DFT results

Formula; Symmetry; Method; Remark; Result; experiment
La4GeSb2; I-42d, tetragonal; r²SCAN+rVV10; -; "product of resistivity and electron mean free path along the least favourable axis 46.5 ×10⁻¹⁶ Ω m²; spin polarisation of the current 22 %"; -
Sc3RuAl3Sn2; P-62m; DFT-r2SCAN; -; "interband imaginary permittivity ε″ at 0.5 eV 28; interband imaginary permittivity ε″ at 0.75 eV 27; interband imaginary permittivity ε″ at 1 eV 28; interband imaginary permittivity ε″ at 1.25 eV 21; interband imaginary permittivity ε″ at 1.5 eV 22; interband imaginary permittivity ε″ at 2 eV 15"; -
La8Sn5S; I-4, tetragonal; DFT-r2SCAN; -; enthalpy of formation -1.1 eV per atom; -
La2RhCuZn4; Amm2, orthorhombic; DFT-r2SCAN; metallic, and in good metals electrons carry most of the heat; "ratio of bulk to shear moduli (K/G) 2.99; v_l 3.78 km s⁻¹; shear wave velocity 1.82 km s⁻¹; Debye velocity 2.04 km s⁻¹; T_D 227 K; glass limit of κ_lat 0.57 W m-1 K-1"; -
SrRhPdSnSb; P4/nmm, tetragonal; DFT-r2SCAN; -; "Rh 4d orbital occupancy per atom 8.5; centroid of the occupied Rh 4d PDOS (E_F = 0) -2.67 eV; Pd 4d orbital occupancy per atom 9.4; centroid of the occupied Pd 4d PDOS (E_F = 0) -3.39 eV; Sn 5s orbital occupancy per atom 1.5; centroid of the occupied Sn 5s PDOS (E_F = 0) -7.55 eV"; -
Ni2CuZn; P4/mmm, tetragonal; DFT-r2SCAN; -; "average QTAIM atomic volume of Ni 11.5 Å3; average QTAIM atomic volume of Cu 11.1 Å3; average QTAIM atomic volume of Zn 10.7 Å3"; -
Tl2Ti4O9; C2/m; r²SCAN shifted to the HSE06 gap; -; "direct absorption onset at α = 1 μm⁻¹ 4.22 eV; computed absorption onset relative to the band gap 0.27 eV; direct absorption onset at α = 10 μm⁻¹ 4.46 eV; direct absorption coefficient at 589 nm 0.00 per μm; limiting efficiency of a 0.5-micrometre-thick solar cell based on the direct absorption spectrum 0.0 %"; -
Ce5Ga3; I4/mcm; DFT-r2SCAN; -; mean atomic volume 26 Å3/atom; volume 26.94 Å³/atom (diffraction)